Experimentally, Sr3PbO (Pm-3m) has a volume of 27.32 Å³/atom (diffraction). antiperovskite Sr3PbO (space group Pm-3m) was studied in PBEsol, where its average volume per atom equals 26.8 Å^3/atom. Within MACE-MPA-0 (machine-learned potential), Sc2Si3Ge (space group R-3m) is found to have an average volume per atom of 17.4 Å^3/atom. Within PET-OMat-S (machine-learned potential), CuSbSe (space group Pmn21) is found to have an incompressibility of 65 GPa. Within MS-B86bl, La2PtMgN (space group P4/mmm) is found to have an average volume per atom of 21.4 Å^3/atom.